With r2SCAN+SOC, we obtain for ordered In<sub>0.75</sub>Al<sub>0.25</sub>As<sub>0.25</sub>Sb<sub>0.75</sub> in P3m1 a ΔE<sub>f</sub> of -0.3 eV/atom.
Calculations on Sn<sub>2</sub>PtS<sub>4</sub>Se<sub>2</sub> in C2/m with rMS-RPBEl yield a reciprocal of the direction-averaged inverse hole effective mass of 0.487 m₀.
With HSE06, we obtain for chalcopyrite CuGaS2 in I-42d (-1% uniaxial strain along [110]) a cell volume per atom of 19 Å3/atom. In the lab, unstrained CuGaS2 (I-42d) shows a volume of 18.75 Å³/atom (diffraction).
Calculations on Si3Te4 in R-3m with rev-vdW-DF2+SOC yield a theoretical bandgap of 0.0 eV.